Computed values

Crystal	Symmetry	System	measured	Functional	Remark	Result
MnInGaO4	R3m	-	-	r2SCAN	not the ground state	magnetic moment 0.71 μB/atom
Tl2Ga2SbBi3	Pm	-	-	WC	-	calculated E_gap 0.00 eV
nickel monoselenide	Fm-3m	ε_biax = +1% in the (001) plane	unstrained NiSe (P63/mmc): volume 15.55 Å³/atom (diffraction)	PBEsol	-	cell volume per atom 14.9 Å^3/atom
VNb2TaO8	P2/m	-	-	PBE	doubtful	unit cell dimension b 2.997 angstrom; shortest Nb–neighbor distance in the first coordination shell 1.896 angstrom; distance from Nb to its farthest first-shell neighbor 2.223 angstrom